Compound, Space group, Case, Theory, Remark, Result, observed
MgCdHfGeO6, R3, -, GGA-PBE, -, computed minimum direct band gap 3.084 eV, -
cubic FeIrPt2, "Fm-3m, cubic", lattice fixed to that of FeIrNi2, WC, -, mean density of states in a window of roughly ±0.2 eV centred on EF 1.005 states/eV per atom; average Fermi velocity 3.813 10⁵ m/s; spin polarization near EF -7.16 %; largest on-site spin moment 2.299 μ_B, -
rhombohedral MgZnS2, "R3m, rhombohedral", -, PBE0@PBE, -, computed Eg 4.33 eV, -
orthorhombic TiHfO4, "Pnc2, orthorhombic", lattice fixed to that of SnHfO4, GGA-PBEsol, -, static dielectric constant ε0 50.5, "unstrained TiHfO4 (Pbcn): static permittivity 33.3 (ceramic, quenched (high) form)"
trigonal Al4N3P, "P3m1, trigonal", -, r²SCAN, -, average volume per atom 12.5 Å^3/atom, -
trigonal GeSnS3Se, "P3m1, trigonal", ε_biax = -4.5% in the (0001) plane, PBE+D3(BJ), -, E(ε) − E(0) 46.68 meV atom⁻¹; average in-plane stress (tensile positive) -8.169 GPa, -
tetragonal Al4PSbAs2, "I-4, tetragonal", ε_biax = +2.4% in the (110) plane, r²SCAN, -, computed Eg 1.24 eV, -
AgSb2GaSe5, P3m1, -, PW91, doubtful: it includes the strain energy of another functional's geometry, heat of formation -0.25 eV/atom, -
orthorhombic Cs2AgTaS4, "Fddd, orthorhombic", +3% uniaxial strain parallel to [100], AM05, -, directional harmonic mean hole mass ⟨1/mh*⟩⁻¹ 1.681 m₀; E(ε) − E(0) 4.560 meV atom⁻¹; uniaxial stress σ (positive in tension) 1.444 GPa, -
tetragonal ScAlO3, "P4/mbm, tetragonal", -, GGA-PBE, -, longitudinal acoustic velocity (polycrystalline average) 9.305 km/s; isotropic aggregate VS 5.383 km/s; θD from elastic constants 836.1 K, "ScAlO3 (perovskite, Pnma): longitudinal speed of sound 10.08 km/s (isotropic aggregate value), transverse speed of sound 5.72 km/s (isotropic aggregate)"
orthorhombic ZrO2, "Pbcn, orthorhombic", -, GGA-PBEsol, -, CBM effective mass 0.96 m₀, -
trigonal SnMoSSe3, "P3m1, trigonal", -, PBE+D3(BJ), -, D_calc 6.254 g/cm³; average nearest-neighbor distance ⟨dNN⟩ 2.600 angstrom; cell parameter a 3.451 angstrom; c 12.45 angstrom; average distance from the Sn site to its 6 nearest neighbors 2.698 angstrom, -
hexagonal Al2SeS, "P-6m2, hexagonal", -, r²SCAN+D4, -, average volume per atom 23.4 Å^3/atom, -
2H-CuAlO2, P63/mmc, -, GGA-PBEsol, -, lowest ω_opt(Γ) (< 0 if imaginary) 72.57 cm^-1; ⟨ε∞⟩ 5.652; long-wavelength index of refraction (isotropic average) 2.377; ne − no -0.348, "CuAlO2 (R-3m): electronic permittivity 3.6 (single crystal, along c, refractive index from interference fringes)"
NiPdGe2, Pmn21, -1.5% biaxial strain in the (001) plane, r²SCAN, -, mean density of states in a window of roughly ±0.2 eV centred on EF 0.291 states/eV per atom; E(ε) − E(0) 4.780 meV atom⁻¹; average in-plane stress (tensile positive) -3.343 GPa, -
monoclinic SnSSe, "C2/m, monoclinic", "uniaxial [010] strain of +1%, laterally clamped", r²SCAN+rVV10, doubtful, directional harmonic mean hole mass ⟨1/mh*⟩⁻¹ 0.749 m₀, -
rhombohedral InGa4P4Sb, "R3m, rhombohedral", +1% uniaxial strain parallel to [0001], PET-OMAD-S (machine-learned potential), -, average volume per atom 22.8 Å^3/atom, -
tetragonal NaBiS2, "P4/mmm, tetragonal", -, PET-OMat-S (machine-learned potential), -, lowest ω_opt(Γ) (< 0 if imaginary) -189.9 cm^-1, -
tetragonal ScGaAl2N4, "P-42m, tetragonal", under 10 GPa, GGA-PBEsol, -, (V − V0)/V0 -4.891 %, -
PbZnO2, P4mm, -, r²SCAN+rVV10, -, heat of formation -1.21 eV/atom, -
hexagonal ScNbSb2Cl2, "P-6m2, hexagonal", lattice fixed to that of ScNbAs2Cl2, PBE+D3(BJ), -, mean density of states in a window of roughly ±0.2 eV centred on EF 0.648 states/eV per atom, -
cubic double perovskite Ba2YNbO6, -, ε_biax = +0.75% in the (110) plane, GGA-PBEsol, -, E(ε) − E(0) 1.456 meV atom⁻¹; average in-plane stress (tensile positive) 2.071 GPa, -
cubic KI, "Pm-3m, cubic", "+2.4% (110) biaxial strain, out-of-plane dimension fixed", LDA, -, computed minimum direct band gap 3.289 eV, "unstrained KI (rocksalt, Fm-3m): band gap 6.0 eV"
orthorhombic Ga4PAs3, "Amm2, orthorhombic", -, GGA-PBE, -, CBM effective mass 0.03 m₀, "GaP0.25As0.75 (alloy, F-43m): electron mass 0.15 m_e (5.7e+18 carriers per cm³, 300 K, n-type, reflectivity and Faraday rotation)"